Calculated properties

Compound & Symmetry & System & Theory & Remark & Result & measured \\
\hline
AlNiCuAg & F$\bar{4}$3m & neutral Ag antisite on the Cu site, 32-atom cell & rSCAN & - & DOS within ~0.4 eV of E$_F$ 0.387 states/eV per atom & - \\
PbSnO2 & P4mm & sheet, 1 layer & LDA & doubtful & VBM depth below vacuum 4.6 eV & - \\
AlInNSb & P3m1 & neutral vacancy on the In sublattice, 36-atom cell, from the pure elements & PBE & doubtful: it includes the strain energy of another functional's geometry & ΔE$_f$ 0.9 eV & - \\
NbZr$_2$SiN$_2$ & Cm & - & PET-MAD-S 1.6 (machine-learned potential) & - & enthalpy of formation -0.9 eV per atom & - \\
RhCo & R-3m & - & PBE & - & magnetization M 1.1 μ_B/atom & - \\
ZrNF & P2$_1$/c & (0 0 1) surface plane, 5.3 Å film & HSE06@PBE & - & VBM depth below vacuum 3.6 eV & - \\
MoN & I4/mmm & - & PBEsol & doubtful: it includes the strain energy of another functional's geometry & enthalpy of formation -0.3 eV per atom & MoN (phase not stated): formation enthalpy = -17 kcal/mol \\
InAgSSe & R3m & (11$\bar{2}$0) surface plane, 5.8 Å film & PBEsol & - & DOS within ~0.2 eV of E$_F$ 0.492 states/eV per atom & - \\
CoCO3 & R-3c & - & PBEsol & not the ground state & calculated widest DOS gap near the Fermi level E$_F$ 0.844 eV; calculated HOMO-LUMO energy gap ΔE$_{HL}$ 0.000 eV & - \\
Sc2Ti2O7 & C2/m & Pb substituting for Sc, 25% Pb & r2SCAN+rVV10 & - & total spin magnetic moment of the cell 1 μ_B; max. atomic spin moment m$_s$ 0.231 μ_B & - \\
MoW$_2$GeSi$_5$ & Cm & (0 1 0) surface plane, 6.8 Å film & PBEsol & - & specific surface energy 2.4 J/m2 & - \\
Sb$_2$SeTe$_2$ & R3m & - & PBE+D3(BJ) & - & a-axis length 4.194 Å; lattice parameter c 29.10 Å & - \\
TlLi$_3$Te$_3$ & Pm$\bar{3}$m & - & LDA & doubtful & DOS within ~0.4 eV of E$_F$ 0.371 states/eV per atom & - \\
CoSb$_2$O$_6$ & P4$_2$/mnm & - & PBEsol & - & DOS within ~0.4 eV of E$_F$ 0.259 states/eV per atom; spin polarisation of the electronic states near the Fermi level -85.50 %; max. atomic spin moment m$_s$ 2.584 μ_B & ordered moment = 3.3 μB (for Co, give or take 0.2, extrapolated to 0 K, by neutron diffraction) \\
ordered Si$_{2.5}$Ge$_{0.5}$C & P$\bar{4}$2m & - & PBEsol & - & DOS within ~0.4 eV of E$_F$ 0.173 states/eV per atom & - \\
epsilon-In$_2$S$_3$ & - & (0001) surface plane, 8.9 Å film & HSE06@PBE & - & calculated electronic band gap 2.6 eV & bulk In2S3 (β, I41/amd): band gap = 2.0 eV \\
ordered Sr$_{0.5}$Ca$_{0.5}$Cd$_2$Sb$_2$ & C2/m & - & r²SCAN & - & mixing energy relative to CaCd$_2$Sb$_2$ and SrCd$_2$Sb$_2$ in the P$\bar{3}$m1 structure 3.616 meV per atom & - \\
Mo2SSe2Te & P3m1 & neutral Mo-on-S antisite, 24-atom cell & rev-vdW-DF2 & - & total spin magnetic moment of the cell 2 μ_B; max. atomic spin moment m$_s$ 1.566 μ_B & - \\
TiGe$_2$ & Immm & (0 1 0) surface plane, 5.3 Å film & optB86b-vdW & - & DOS within ~0.2 eV of E$_F$ 0.731 states/eV per atom & - \\
ordered BaGe$_{0.5}$Si$_{0.5}$ & Amm2 & (0 1 0) surface plane, 5.0 Å film & PBEsol & - & work function φ 2.3 eV & - \\
IrPtGeSi & P21/m & (010) surface, 5.4 Å film & LDA & doubtful: it includes the strain energy of another functional's geometry & specific surface energy 2.0 J/m2 & - \\
ordered LuTa$_{0.5}$Nb$_{0.5}$O$_4$ & P2 & - & PBEsol & doubtful: it includes the strain energy of another functional's geometry & enthalpy of formation -3.3 eV per atom & - \\
Al3InN4 & P-43m & As substituting for N, 1 in 16 & HSE06@PBE & - & calculated widest DOS gap near the Fermi level E$_F$ 1.971 eV; calculated HOMO-LUMO energy gap ΔE$_{HL}$ 1.971 eV & - \\
Al$_3$NAs$_2$ & I$\bar{4}$m2 & (1 0 0) surface plane, 7.5 Å film & PET-OMAD-S (machine-learned potential) & - & specific surface energy 0.7 J/m2 & - \\